First-principles data

Task: estimate the DFT (r2SCAN) result for K3Na2OsO6 (space group C2/m).
Answer: volume 14.3 Å³ per atom

Task: estimate the DFT (r2SCAN) result for KZn13 (space group Fm-3c).
Answer: volume 16.0 Å³ per atom
In the lab, it shows a volume of 16.94 Å³/atom (diffraction).

Q: What does DFT (r2SCAN) give for Ba2Sc2O5 (space group C2/c)?
A: The volume is 17.6 Å³ per atom.

Q: What does r2SCAN+rVV10 give for La3NSe3 (space group P21/c)?
A: The volume is 26.4 Å³ per atom.

Q: What does DFT (r2SCAN) give for BaCu5As3 (space group Cmcm)?
A: The volume is 17.2 Å³ per atom.

Q: What does r2SCAN+rVV10 give for C19H14O3 (space group P-1)?
A: The volume is 9.5 Å³ per atom.

Task: estimate the r2SCAN+rVV10 result for C15H13N3O3 (space group P-1).
Answer: volume 9.7 Å³ per atom

Task: estimate the r2SCAN+rVV10 result for CaTi4Te8 (space group R-3m).
Answer: volume 29.6 Å³ per atom